Computed values

crystal; symmetry; system; lab value; functional; remark; result
HfNi2Si2; I4/mmm; -; -; optB88-vdW; -; density of states N(E) averaged over approximately E_F ± 0.4 eV 0.552 states/eV per atom
BaBOF3; P21/c; -; -; DFT-PBEsol; -; "calculated largest energy gap near the Fermi level 7.020 eV; calculated gap between the highest occupied and lowest unoccupied levels 7.020 eV"
Heusler AlFe2Mn; -; -; a = 5.84 Å (polycrystal, 295 K, X-ray diffraction); DFT-PBEsol; not the ground state; cell parameter a 5.600 Å
Al3Co2Hf3Rh; -; (10-10)-cut slab, thickness t ≈ 12 Å (ordered-cell indices); -; DFT-PBEsol; -; work function 4.06 eV